Q: What does HSE06 give for Hf2VIn (P4/mmm) (biaxially strained by +1% in the (001) plane)?
A: The calculated bandgap energy is 0.00 eV.

Q: What does HSE06 give for HgMg4SeTe4 (Cm) (at 4.5 GPa)?
A: The calculated minimum direct energy gap is 2.417 eV.

Q: What does PBEsol+DMFT give for LuVNO (P4/mmm) (biaxially strained by +3% in the (001) plane)?
A: The largest screened d-shell local moment in the paramagnetic phase is 2.832 μB and the largest instantaneous d-shell magnetic moment is 2.933 μB.

Task: estimate the r²SCAN+rVV10 result for TiSnS2Te2 (P-3m1) (remark: doubtful).
Answer: DOS within ~0.2 eV of E_F 0.663 states/eV per atom

Task: estimate the optPBE-vdW result for C5H16N2O10P2 (P-1) (at 1 GPa) (remark: doubtful: the cell isn't fully relaxed).
Answer: hole effective mass m_h* harmonically averaged over directions 7.910 mₑ

Task: estimate the PET-MAD-S 1.6 (machine-learned potential) result for V3Ru3Ga2 (R3m).
Answer: lowest zone-centre optic mode frequency (negative when imaginary) 120.9 cm-1

Task: estimate the HSE06 result for MoBr4 (C2/m) (uniaxially strained by +0.8% along [001]).
Answer: highest spin magnetic moment among all atomic sites 0.962 μB

Task: estimate the PBEsol result for HfZr4CN4 (R3m).
Answer: volume per atom 11.9 Å3/atom

Q: What does LDA give for LiBiO2 (P4/nmm)?
A: The calculated bandgap energy is 0.76 eV.

Task: estimate the MS2 result for Nb7Pb (I4/mmm).
Answer: calculated bandgap energy 0.00 eV

Task: estimate the HSE06 result for CrCo3S6 (R-3).
Answer: net spin moment 0.30 μB/atom

Q: What does MACE-MPA-0 (machine-learned potential) give for MnAl2Ge (P6_3/mmc) (remark: without LO-TO splitting)?
A: The highest-frequency Γ mode without LO–TO splitting is 354 cm-1.

Task: estimate the PBEsol result for CaAgZnSi2 (C2).
Answer: DOS within ~0.4 eV of E_F 0.212 states/eV per atom and relative energy vs. I-4m2 ordering -0.517 meV atom⁻¹

Q: What does PET-OMat-S (machine-learned potential) give for CoNi6Sb (P4/mmm) (+1% biaxial strain in the (110) plane)?
A: The volume per atom is 12.0 Å3/atom.

Q: What does PET-OMat-S (machine-learned potential) give for TiPt7 (I4/mmm) (biaxially strained by +0.5% in the (001) plane)?
A: The volume per atom is 15.5 Å3/atom.

Q: What does r²SCAN+D3(BJ) give for BiSbSe2Te (R-3m)?
A: The ΔE_f is -0.27 eV atom⁻¹.

Q: What does HSE06 give for C18H19Br2FeN6O3S2 (Cc)?
A: The calculated bandgap energy is 1.88 eV.

Q: What does r2SCAN give for LaPtGaN (P4/nmm) (+2.4% uniaxial strain along [100])?
A: The DOS within ~0.2 eV of E_F is 0.314 states/eV per atom, the strain-induced change in total energy is 2.883 meV atom⁻¹ and the uniaxial stress (+ tensile, − compressive) is 2.291 GPa.

Q: What does r2SCAN give for As3Al5N7P (P3m1) (fixed In3Al5N7P cell)?
A: The average nearest-neighbor distance is 1.970 Å and the average distance from the As site to its first coordination shell is 2.174 Å.

Q: What does HSE06 give for Ga4B3N7 (R3m)?
A: The bulk modulus K is 246 GPa.

Task: estimate the r2SCAN result for VPt3Se4Te4 (P3m1) (spins ferromagnetic).
Answer: DOS within ~0.4 eV of E_F 0.398 states/eV per atom, spin polarization around the Fermi energy 40.90 % and highest spin magnetic moment among all atomic sites 1.869 μB

Q: What does PBEsol give for Ca3LaSe4 (Cmmm)?
A: The ΔE_f is -2.01 eV atom⁻¹.

Task: estimate the rev-vdW-DF2 result for CaTe (R-3m).
Answer: volume per atom 42.7 Å3/atom
When CaTe (Fm-3m) is measured, the volume is 31.93 Å³/atom (diffraction).

Q: What does SCAN give for MnO (Cm) (at 8 GPa)?
A: The highest spin magnetic moment among all atomic sites is 4.280 μB.
As measured, MnO (Fm-3m) at ambient pressure has an ordered moment of 4.58 μB (for Mn).

Q: What does MACE-MPA-0 (machine-learned potential) give for Cd2Sn2SiO8 (C2/m)?
A: The volume per atom is 13.4 Å3/atom.

Q: What does WC give for WCr4Mo2 (R-3m)?
A: The calculated bandgap energy is 0.00 eV.

Task: estimate the r²SCAN+rVV10 result for Ag2SnSbSe4 (P2/m) (on the lattice of Ag2SnSbTe4).
Answer: DOS within ~0.2 eV of E_F 0.284 states/eV per atom

Q: What does PBEsol give for HoKSe2 (R-3m)?
A: The ΔE_f is -1.69 eV atom⁻¹.

Task: estimate the PBEsol result for PbHg4Te5 (I-4m2).
Answer: volume per atom 36.8 Å3/atom

Q: What does r²SCAN+SOC give for SrCd2Sn2 (P2_1/m)?
A: The volume per atom is 28.2 Å3/atom.

Q: What does rVV10 give for In (Pm-3n)?
A: The calculated bandgap energy is 0.00 eV.
In experiments on In (I4/mmm), the band gap is 0 eV (a metal, no gap).

Task: estimate the SevenNet-0 (machine-learned potential) result for Na2NbVS4 (P-6m2).
Answer: ΔE_f -1.09 eV atom⁻¹